Calculated properties

Task: estimate the HSE06+D3 result for C8H6S2 (P21/c) (+1.5% uniaxial strain along [001], other dimensions held).
Answer: average nearest-neighbor distance 1.195 angstrom, distance from hydrogen to the closest atom in its first coordination shell 1.079 angstrom and distance from hydrogen to the furthest atom in its first coordination sphere 1.082 angstrom

Q: What does PBEsol+D3(BJ) give for C4O6 (P21/c)?
A: The average electron effective mass is 0.77 mₑ.

Task: estimate the WC result for B3 titanium(IV) carbide.
Answer: V/N 12.9 A^3/atom
When TiC (Fm-3m) is measured, the volume is 10.13 Å³/atom (diffraction).

Q: What does HSE06+D3 give for Pt5S8Se2 (P-3m1, no. 164)?
A: The a is 3.563 angstrom, the c-axis lattice parameter is 26.13 angstrom, the mass per unit volume is 8.033 g cm⁻³, the average nearest-neighbor distance is 2.396 angstrom, the distance from platinum to the closest atom in its first coordination shell is 2.377 angstrom and the distance from platinum to the furthest atom in its first coordination sphere is 2.469 angstrom.

Task: estimate the PBEsol+DMFT result for BaCu2O3 (Cmmm, no. 65) (+1% biaxial strain in the (001) plane).
Answer: highest long-lived on-site d-electron moment in the paramagnetic (PM) phase 0.802 μB and maximum short-time (τ = 0) d-shell moment 0.924 μB

Task: estimate the PBEsol+DMFT result for IrCo3Pt (R3m).
Answer: calculated energy band gap 0.00 eV

Q: What does optB88-vdW give for Ag4In4S6TeSe (P1) (remark: doubtful: it includes the strain energy of another functional's geometry)?
A: The E_f is -0.50 eV atom⁻¹.

Task: estimate the r2SCAN meta-GGA result for Cu3AgCd2Si2S4Te4 (C2, no. 5).
Answer: average electron effective mass 0.18 mₑ

Task: estimate the PET-OMAD-S (machine-learned potential) result for Nb4Au (Fmmm, no. 69).
Answer: shear modulus (VRH average) 37.85 GPa, Young's modulus (Voigt–Reuss–Hill average) 105.3 GPa, ν_H 0.391, longitudinal sound velocity v_l (polycrystalline) 4.408 km/s, aggregate shear-wave velocity V_S 1.865 km/s and Θ_D (elastic) 242.5 K

Q: What does r²SCAN+D3(BJ) give for C6H8N10O10 (P-1, no. 2) (+0.5% biaxial strain in the (001) plane) (remark: doubtful: the cell may not be fully relaxed)?
A: The harmonic mean of the directional hole effective masses is 2.673 mₑ and the E_strained − E_unstrained is 0.069 meV per atom.

Task: estimate the vdW-DF-C09 result for HfVS3Te (P3m1).
Answer: V/N 21.4 A^3/atom

Q: What does GGA-PBEsol give for LaCr2Ga2 (I4/mmm)?
A: The V/N is 18.7 A^3/atom.

Task: estimate the GGA-PBEsol result for TlInSe (C2/m, no. 12).
Answer: electronic DOS in a window of about ±0.2 eV centered on the Fermi energy 0.250 states/eV per atom

Q: What does LDA (VWN) give for γ-GaSe (R3m)?
A: The calculated energy band gap is 0.76 eV.
Experimentally, it has a band gap of 2.0 eV.

Q: What does PET-MAD-S 1.6 (machine-learned potential) give for Cr5B3 (I4/mcm, no. 140) (+0.75% biaxial strain in the (001) plane)?
A: The E_strained − E_unstrained is 1.607 meV per atom and the avg. in-plane stress (+ = tension) is 3.768 GPa.

Q: What does r2SCAN meta-GGA give for In6P3AsSb2 (P3m1)?
A: The E_f is -0.28 eV atom⁻¹.

Task: estimate the HISS result for RbCl2 (I4/mmm, no. 139) (+1.5% biaxial strain in the (110) plane) (remark: doubtful).
Answer: harmonic mean of the directional hole effective masses 2.183 mₑ

Q: What does HSE06 hybrid DFT give for Mg2Cd5S5Se2 (R3m, no. 160)?
A: The calculated direct band gap is 1.366 eV and the harmonic mean of the directional hole effective masses is 0.482 mₑ.

Q: What does BLYP give for RbLiSnF6 (P312)?
A: The average electron effective mass is 0.95 mₑ.

Q: What does r2SCAN meta-GGA give for PbZn4S3Se2 (R3m)?
A: The average electron effective mass is 1.07 mₑ.

Q: What does PET-MAD-S 1.6 (machine-learned potential) give for CaGe2P2 (R-3m, no. 166)?
A: The V/N is 20.6 A^3/atom.

Task: estimate the HSE06 hybrid DFT result for CaGa2Bi2 (P63/mmc).
Answer: electronic DOS in a window of about ±0.2 eV centered on the Fermi energy 0.029 states/eV per atom, shear modulus (VRH average) 25.39 GPa, Young's modulus (Voigt–Reuss–Hill average) 63.05 GPa, stiffness matrix element C11 78.68 GPa, stiffness matrix element C12 25.75 GPa and stiffness matrix element C13 22.76 GPa

Task: estimate the rev-vdW-DF2 result for Bi4As2Se3 (P-3m1) (+0.75% uniaxial strain along [1-100]) (remark: doubtful: the gap is so narrow that the bands may be crossed or inverted).
Answer: calculated direct band gap 0.061 eV

Q: What does GFN1-xTB (tight binding) give for SnGe3Si6 (R3m, no. 160) (remark: without LO-TO splitting)?
A: The highest-frequency Γ mode without LO–TO splitting is 473 1/cm.